DFT results

According to hybrid DFT (HSE06), Mo3AsP2 [P-6m2] (remark: without LO-TO splitting) has a highest phonon wavenumber at q = 0 (without LO–TO splitting) of 445 cm^-1.
According to DFT (r2SCAN), Ti2Cd [I4/mmm] (on the lattice of Ti2Ir) (remark: without LO-TO splitting) has a highest phonon wavenumber at q = 0 (without LO–TO splitting) of 354 cm^-1.
At the DFT (r2SCAN) level, LaTiBiO6 [P312] (remark: without LO-TO splitting) shows a highest phonon wavenumber at q = 0 (without LO–TO splitting) of 643 cm^-1.
According to DFT (r2SCAN), Li2BaCdSb2 [C2/m] (remark: without LO-TO splitting) has a highest phonon wavenumber at q = 0 (without LO–TO splitting) of 326 cm^-1.
At the PET-MAD-S 1.6 (machine-learned potential) level, ordered Sc0.5Ga0.5N [P3m1] (remark: without LO-TO splitting) shows a highest phonon wavenumber at q = 0 (without LO–TO splitting) of 644 cm^-1.
According to DFT (LDA), stibnite Sb2S3 [Pnma] (remark: without LO-TO splitting) has a highest phonon wavenumber at q = 0 (without LO–TO splitting) of 322 cm^-1.
At the PET-OMAD-S (machine-learned potential) level, YIn3GaN5 [R3m] (on the lattice of ScIn3GaN5) (remark: without LO-TO splitting) shows a highest phonon wavenumber at q = 0 (without LO–TO splitting) of 683 cm^-1.
At the DFT-PBEsol level, Hf2N2S [Immm] (remark: without LO-TO splitting) shows a highest phonon wavenumber at q = 0 (without LO–TO splitting) of 678 cm^-1.
At the PET-OMat-S (machine-learned potential) level, Ca4Fe [Pm-3m] (on the lattice of Ca4Pt) (remark: without LO-TO splitting) shows a highest phonon wavenumber at q = 0 (without LO–TO splitting) of 223 cm^-1.
According to DFT (r2SCAN), GaAl2BP4 [Amm2] (remark: without LO-TO splitting) has a highest phonon wavenumber at q = 0 (without LO–TO splitting) of 595 cm^-1.
According to WC, Ca3SeC3 [P-6m2] (-2.25% uniaxial strain along [0001]) (remark: without LO-TO splitting) has a highest phonon wavenumber at q = 0 (without LO–TO splitting) of 1740 cm^-1.
At the DFT-PBEsol level, ordered Cd0.25Zn0.75Te [P-43m] (on the lattice of PbZn3Te4) (remark: without LO-TO splitting) shows a highest phonon wavenumber at q = 0 (without LO–TO splitting) of 155 cm^-1.
At the rVV10 level, HfMoS3Te [P3m1] (remark: without LO-TO splitting) shows a highest phonon wavenumber at q = 0 (without LO–TO splitting) of 369 cm^-1.
At the EAM (force field) level, Ti3Pt [Pm-3n] (+4.5% shear strain between [001] and [110]) (remark: without LO-TO splitting) shows a highest phonon wavenumber at q = 0 (without LO–TO splitting) of 419 cm^-1.
At the DFT-PBEsol level, Sc2O2S [P-3m1] (remark: without LO-TO splitting) shows a highest phonon wavenumber at q = 0 (without LO–TO splitting) of 503 cm^-1.
At the SevenNet-0 (machine-learned potential) level, Y3RuZn2 [P4/mmm] (remark: without LO-TO splitting) shows a highest phonon wavenumber at q = 0 (without LO–TO splitting) of 166 cm^-1.
At the DFT-PBEsol level, NiAs-type AlAs [P63/mmc] (-1% uniaxial strain along [0001]) (remark: without LO-TO splitting) shows a highest phonon wavenumber at q = 0 (without LO–TO splitting) of 402 cm^-1. Experimentally, unstrained AlAs (zinc blende, F-43m) has a highest zone-centre phonon of 363 cm⁻¹ (Raman).
According to PET-OMAD-S (machine-learned potential), Sr4GeSe5 [I4] (remark: without LO-TO splitting) has a highest phonon wavenumber at q = 0 (without LO–TO splitting) of 172 cm^-1.
At the PET-MAD-S 1.6 (machine-learned potential) level, Al2HfZn3 [P4/mmm] (remark: without LO-TO splitting) shows a highest phonon wavenumber at q = 0 (without LO–TO splitting) of 296 cm^-1.
According to DFT-PBEsol, HfTi3C2N2 [P4/mmm] (remark: without LO-TO splitting) has a highest phonon wavenumber at q = 0 (without LO–TO splitting) of 718 cm^-1.
According to MACE-MPA-0+D3(BJ) (machine-learned potential), SnGeTiO6 [P312] (on the lattice of SnGeSiO6) (remark: without LO-TO splitting) has a highest phonon wavenumber at q = 0 (without LO–TO splitting) of 810 cm^-1.
At the DFT-PBEsol level, Hg4BeSe4Te [Imm2] (remark: without LO-TO splitting) shows a highest phonon wavenumber at q = 0 (without LO–TO splitting) of 434 cm^-1.
According to hybrid DFT (HSE06), Al2S3 [R-3c] (at 4 GPa) (remark: without LO-TO splitting) has a highest phonon wavenumber at q = 0 (without LO–TO splitting) of 444 cm^-1.
At the DFT (r2SCAN) level, In3Ga2Bi2 [C2/m] (remark: doubtful: it relaxed to a cell whose proportions differ from the given one's by over 8%; without LO-TO splitting) shows a highest phonon wavenumber at q = 0 (without LO–TO splitting) of 212 cm^-1.